According to DFT-r2SCAN, rhombohedral InGaSe2 in R-3m (remark: doubtful) has a lattice constant c of 20.11 Å.
According to DFT-r2SCAN, D022 TaNi3 in I4/mmm (+1.2% biaxial strain in the (100) plane) has a lattice constant c of 7.503 Å, a density of 12.23 g/cm³, a mean distance to the nearest neighbour of 2.542 Å, a shortest distance from Ni to its first shell of neighbours of 2.542 Å, a longest distance from Ni to its first shell of neighbours of 2.615 Å and a strain normal to the (100) plane of -1.442 %. In experiments on unstrained TaNi3 (I4/mmm), a = 3.627, c = 7.455 Å (diffraction).
At the r2SCAN+rVV10 level, monoclinic In2TiF6 in C2/m (remark: doubtful) shows a lattice constant c of 6.860 Å.
At the DFT-HSE06 level, tetragonal CdCN2 in I-42d ((100) plane strained biaxially by +1.5%) shows a lattice constant c of 5.690 Å, a density of 3.703 g/cm³, a mean distance to the nearest neighbour of 1.469 Å, a shortest distance from N to its first shell of neighbours of 1.222 Å, a longest distance from N to its first shell of neighbours of 1.222 Å and a strain normal to the (100) plane of -2.866 %.